cobalt trifluoride (I4/mcm), transition: Néel
functional: r2SCAN+U fit to orders, Monte Carlo
Néel temperature by the fit to orders: 552 K
observed: CoF3 (R-3c): Néel temperature = 460 K

RbNaCdSe2 (I-4m2)
functional: r2SCAN+rVV10
volume: 28.5 Å³ per atom

KPt2Se3 (R-3m)
functional: r2SCAN
energy of formation: -0.75 eV per atom

YPdGe2 (Cmcm)
functional: r2SCAN
net moment: 0.00 μB per atom

Hg2ReF6 (C2/m)
functional: r2SCAN
density: 7.73 g/cm³
cohesive energy: 3.40 eV/atom

Bi2CoMnO6 (C2/c)
functional: r2SCAN
volume: 11.8 Å³ per atom

potassium fluoroborate (I41/a)
functional: r2SCAN0
net moment: 0.00 μB per atom

FeBr2·2H2O (Cm)
functional: r2SCAN+U+rVV10
energy of formation: -0.98 eV per atom

TiNbN2 (R-3m)
functional: a learned potential, which relaxed it where DFT didn't
volume, as a learned potential alone relaxes it: 9.95 Å³ per atom
formation energy, as a learned potential alone relaxes it: -1.460 eV per atom
energy above rivals, as a learned potential alone relaxes it: 76 meV per atom

Ca2Zn3SiP2 (P63/mmc)
functional: HSE06
theoretical band gap: 0.10 eV

ZnCoSeS (I212121)
functional: r2SCAN
net moment: 0.00 μB per atom

SbBO3 (P213)
functional: r2SCAN
density: 2.47 g/cm³
energy above competing phases: 39 meV/atom
cohesive energy: 5.40 eV/atom

FeThBr6 (P-1)
functional: r2SCAN+U
net moment: 0.00 μB per atom

Sm3Lu3MoTe2 (P-62m)
functional: PBEsol
remark: 4f moments left out
net moment: 0.00 μB per atom

potassium aluminate (I-42d)
functional: r2SCAN
volume: 14.3 Å³ per atom
observed: KAlO2 (Pbca): volume = 14.35 Å³/atom (300 K, diffraction)

CsAlTeS (Immm)
functional: HSE06
theoretical least direct gap: 3.29 eV

Li3Tm2Ir (P4/mmm)
functional: PBE
energy of formation: -0.31 eV per atom

Fr2GeH6 (Fm-3m)
functional: G0W0 with the Bethe-Salpeter equation (from r2SCAN)
remark: estimated for the indirect exciton, with the direct one at 3.26 eV
theoretical optical gap by G0W0 and the Bethe-Salpeter equation: 2.93 eV

TiAl2 (P4/mmm)
functional: r2SCAN
largest atomic moment: 0.24 μB
magnetisation: 0.02 T
size of the spin polarisation at Fermi level: 0.0 %
lead of parallel spins over the best other order: 3 meV per magnetic atom

Cs3Co4Se4Cl2 (I4/mmm)
functional: r2SCAN+rVV10
remark: the magnetic order is undecided
net moment: 0.00 μB per atom

calcium selenite (Pnma)
functional: PBE
density: 3.70 g/cm³
energy above competing phases: 12 meV/atom
cohesive energy: 4.65 eV/atom

Cs2KRuF6 (Fm-3m)
functional: r2SCAN
volume: 18.8 Å³ per atom

KBa2TaO5 (P4/nmm)
functional: r2SCAN
volume: 17.3 Å³ per atom

Cs2TlScF6 (I4/m), gap: HSE06, wavelength: 589, thickness: 500
functional: r2SCAN
theoretical Kane energy of the transition across the least direct gap: 1.44 eV